Simulation summary

With LDA, we obtain for Zn2PtO4 in Cmmm, orthorhombic a V/N of 11.1 Å³ per atom.
With vdW-DF3-opt1, we obtain for InSnO3 in P-31m a V/N of 17.1 Å³ per atom.
Calculations on Zn2TeSO8 in P-4m2, tetragonal with SevenNet-l3i5 (machine-learned potential) yield a V/N of 23.3 Å³ per atom.
With MACE-MPA-0 (machine-learned potential), we obtain for InSb (indium(III) antimonide) in Cmcm, orthorhombic a V/N of 29.4 Å³ per atom. When InSb (F-43m) is measured, the volume is 33.85 Å³/atom (diffraction).
Calculations on Y2Ru3Cu in R-3m, rhombohedral (under biaxial strain of +2.4% in the (0001) plane) with r2SCAN yield a V/N of 17.8 Å³ per atom.
With PBEsol, we obtain for ordered Co3Al0.5Ga0.5 in P4/mmm, tetragonal (under biaxial strain of -0.75% in the (110) plane) a V/N of 10.9 Å³ per atom.
Calculations on BaCaPH in P63mc with optB88-vdW yield a V/N of 26.9 Å³ per atom.
Calculations on C15 ZrCo2 with LDA yield a V/N of 12.8 Å³ per atom. As measured, it has a volume of 13.89 Å³/atom (diffraction).